First-principles data

HSE06 gives a nanosheet of rhombohedral Nb$_3$Br$_8$ (space group R$\bar{3}$m) (2 layers) a calculated E$_g$^dir of 0.330 eV. In experiments on bulk Nb3Br8 (layer-dimerized low-temperature phase, R-3m), the optical gap is 0.37 eV (single crystal, FTIR transmission spectroscopy).
r2SCAN gives the point defect $\mathrm{B_{Si}}$ (site 2 of 2) in trigonal VSiC$_2$ (space group P3m1) (1 in 8) (remark: doubtful: the average over energy may be far from the value at the Fermi level itself, and can even change the other way) a D(E) averaged from about 0.4 eV below to about 0.4 eV above E$_F$ of 0.358 states/eV per atom.
HSE06 gives the (110) surface of chlorargyrite (AgCl) (11.9 Å film) a conduction band minimum below the vacuum level of 4.18 eV. Measurements on AgCl (Fm-3m) find an electron affinity of 3 eV.
GLLB-SC predicts that a nanosheet of monoclinic ordered MoS$_{1.5}$Se$_{0.5}$ (space group Cm) (2 layers) has a conduction-band effective mass of 0.51 m₀.
PBEsol predicts that the point defect $\mathrm{As_{S}}$ (4-fold site) in a sheet of HfS$_3$ (4.17% As) has a work function Φ of 5.48 eV.
PBE gives tetragonal GePb$_2$ (space group I$\bar{4}$m2) a D(E) averaged from about 0.2 eV below to about 0.2 eV above E$_F$ of 0.322 states/eV per atom.
PBE predicts that orthorhombic Hf$_2$TaC$_3$ (space group Immm) has a density of 13.20 g/cm^3, a mean nearest-neighbor separation of 2.276 Å, an a-axis lattice constant of 3.240 Å, a unit cell dimension b of 4.579 Å, a cell length c of 9.732 Å and a mean bond length at the Ta site for 6-fold coordination of 2.271 Å.
PBE predicts that the neutral point defect $\mathrm{H_{i}}$ in monoclinic ordered Hf$_{0.5}$Zr$_{0.5}$O$_2$ (space group P2$_1$/m) (24-atom cell, from the pure elements) (remark: doubtful: it includes the strain energy of another functional's geometry) has an E$_f$ of 2.96 eV.
PBE predicts that zinc-blende AlAs has a mean atomic volume of 23.6 A^3/atom. Experiment gives AlAs (F-43m) a volume of 22.67 Å³/atom (diffraction).
MACE-MPA-0 (machine-learned potential) predicts that the neutral point defect $\mathrm{Al_{Cu}}$ in 2H-CuAlO$_2$ (space group P6$_3$/mmc) (32-atom cell, from the pure elements) has an E$_f$ of -0.83 eV.
PBE gives the (10$\bar{1}$0) surface of hexagonal ordered ZnS$_{0.5}$Se$_{0.5}$ (space group P6$_3$mc) (10.3 Å film) an ionization potential (IP) of 5.57 eV.
MACE-MPA-0+D3(BJ) (machine-learned potential) gives Pb substituting for Sb (next to 2 S, 1 Se and 3 Te) in Sb2SeSTe (space group P2/m) (1 in 16) a substitution energy of -0.54 eV.
r2SCAN predicts that a neutral Ta vacancy (site 1 of 2) in Ta3NbC4 (space group R-3m) (32-atom cell) has a D(E) averaged from about 0.4 eV below to about 0.4 eV above E$_F$ of 0.304 states/eV per atom.
PBE predicts that rhombohedral Fe$_3$Co$_3$O$_8$ (space group R$\bar{3}$m) has a D(E) averaged from about 0.4 eV below to about 0.4 eV above E$_F$ of 0.653 states/eV per atom, a spin polarization near the Fermi level of -84.09 % and a largest local magnetic moment (spin contribution) of 3.524 μB.
LAK predicts that BiSb3Sn4O14 (space group R-3m) has a conduction-band effective mass of 0.41 m₀.
LDA predicts that the (110) surface of tetragonal ordered Sc$_{0.8}$Al$_{0.2}$N (space group I4/mmm) (8.9 Å film) has a calculated energy band gap of 0.33 eV.
PET-MAD-S 1.6+D3(BJ) (machine-learned potential) gives the (11-20) surface of HfSiC2 (space group P3m1) (6.6 Å film) a specific surface energy of 1.97 J/m^2.
LDA predicts that the (11$\bar{2}$0) surface of trigonal TiMoC (space group P3m1) (4.5 Å film) (remark: doubtful: it includes the strain energy of another functional's geometry) has a specific surface energy of 3.32 J/m^2.
HSE06@PBE gives the point defect $\mathrm{Cl_{F}}$ in cubic CaF$_2$ (space group Fm$\bar{3}$m) (1 in 16) a calculated max. energy gap near E$_F$ of 8.242 eV and a calculated energy of the lowest unoccupied state relative to the highest occupied state of 8.242 eV. Experiment gives undoped CaF2 (fluorite, Fm-3m) a band gap of 12.0 eV.
rVV10 predicts that trigonal Ge$_2$SbAlTe$_5$ (space group P3m1) has an a-axis lattice constant of 4.253 Å and a cell length c of 17.10 Å.
CHGNet 0.3.0+D3(BJ) (machine-learned potential) gives monoclinic LuTiO$_3$Cl (space group C2/m) a mean atomic volume of 14.3 A^3/atom.
PBE gives the point defect $\mathrm{Sn_{In}}$ (site 2 of 3) in monoclinic ordered In$_{0.6}$Ga$_{0.4}$P$_{0.6}$As$_{0.4}$ (space group Cm) (1 in 9) (remark: doubtful) a substitution energy of 0.78 eV.
PBEsol predicts that In substituting for Al in Fe3Al (space group Fm-3m) (1 in 8) has a total magnetization of the cell of 46.83 μB and a largest local magnetic moment (spin contribution) of 2.370 μB.
r2SCAN gives tetragonal ordered CaSe$_{0.5}$S$_{0.5}$ (space group P4/mmm) an isotropic shear modulus μ (Hill approximation) of 37.76 GPa, an E$_{Hill}$ of 92.03 GPa, a ΔE$_{mix}$ vs. Fm$\bar{3}$m CaS and Fm$\bar{3}$m CaSe of 16.11 meV/atom, a VRH Poisson's ratio of 0.219, a longitudinal sound velocity v$_l$ (polycrystalline) of 5.716 km/s and an isotropic aggregate V$_S$ of 3.429 km/s.
PBEsol predicts that the (100) surface of tetragonal TiBrCl (space group P4/nmm) (9.2 Å film) has an ionization potential (IP) of 3.59 eV.
PBEsol predicts that Al3GaTe2Se2 (space group C2) has a mean bond length at the Al site for 4-fold coordination of 2.922 Å.
HSE06@PBE predicts that tetragonal GaAl$_2$SbAs$_2$ (space group I$\bar{4}$m2) has a calculated energy band gap of 1.66 eV.
PBEsol+D3(BJ) predicts that a (010)-oriented slab of Zn$_2$Al$_3$ (about 14 Å thick ({110} on the underlying cubic axes), with Sn for the outermost Al) has a D(E) averaged from about 0.2 eV below to about 0.2 eV above E$_F$ of 0.332 states/eV per atom.
LDA predicts that a sheet of SnPtSe2S2 has a conduction band minimum below the vacuum level of 5.01 eV.
PBE predicts that orthorhombic La$_3$Pb$_7$ (space group Cmmm) has a D(E) averaged from about 0.2 eV below to about 0.2 eV above E$_F$ of 0.507 states/eV per atom.
PBEsol gives the point defect $\mathrm{As_{Si}}$ (next to 4 Si) in trigonal GeSi$_2$ (space group P3m1) (1 in 16) (remark: doubtful: the moment doesn't fit the electron count, so bands are partly filled on this k-mesh) a total magnetization of the cell of 0.555 μB and a largest local magnetic moment (spin contribution) of 0.029 μB.
r2SCANh gives tetragonal ordered In$_{0.5}$Al$_{0.5}$Sb (space group P$\bar{4}$m2) a calculated energy band gap of 1.22 eV.